First-principles data

- BiCuF6 (space group C2/m): r²SCAN+U+rVV10 volume 12.2 Å³ per atom
- ZrCo4Al8 (space group I4/mmm): DFT (r2SCAN) volume 13.5 Å³ per atom
- FeRh3Pt12 (space group P4/mmm): DFT (r2SCAN) volume 14.9 Å³ per atom
- NaRaSb (space group P-62m): r²SCAN+rVV10 volume 37.1 Å³ per atom
- CrAlB4 (space group Immm): DFT (r2SCAN) volume 8.1 Å³ per atom
- Ca2Ni3ZnAs4 (space group P-4m2): DFT (r2SCAN) volume 16.9 Å³ per atom
- NbMnPd14 (space group P4/mmm): DFT (r2SCAN) volume 15.0 Å³ per atom
- LiBaScF6 (space group P-31c): DFT (r2SCAN) volume 15.4 Å³ per atom
- YPd2Cu (space group I4/mmm): DFT (r2SCAN) volume 16.9 Å³ per atom
- Fr2Al2Sb2O7 (space group P-3m1): DFT (r2SCAN) volume 20.5 Å³ per atom
- EuMgPd (space group Pnma): DFT (r2SCAN) volume 23.4 Å³ per atom [observed: volume = 23.96 Å³/atom (diffraction)]
- Y4AlGe3 (space group Pmm2): DFT (r2SCAN) volume 23.3 Å³ per atom
- Ta4CuGe (space group P4/mcc): DFT (r2SCAN) volume 16.3 Å³ per atom
- K2TcBr6 (space group Fm-3m): r²SCAN+rVV10 volume 30.2 Å³ per atom
- LiHfSbS4 (space group Imma): DFT (r2SCAN) volume 22.9 Å³ per atom
- EuB5O7F3 (space group Cmc21): DFT (r2SCAN) volume 11.0 Å³ per atom
- HfZr2NiAg2Al3 (space group Amm2): DFT (r2SCAN) volume 17.6 Å³ per atom
- RbLaHgCl6 (space group P-31c): r²SCAN+rVV10 volume 33.3 Å³ per atom
- Hf3RhSi3 (space group Cmcm): DFT (r2SCAN) volume 16.4 Å³ per atom
- SrMg3TiN4 (space group Cm): DFT (r2SCAN) volume 13.4 Å³ per atom
- Ba2SrIn3 (space group Cmmm): DFT (r2SCAN) volume 36.9 Å³ per atom
- Ba4CuGa3 (space group Pmm2): DFT (r2SCAN) volume 33.7 Å³ per atom
- Co7Ge4 (space group P-6m2): DFT (r2SCAN) volume 12.2 Å³ per atom
- ErZnGa (space group P63/mmc): DFT (r2SCAN) volume 19.4 Å³ per atom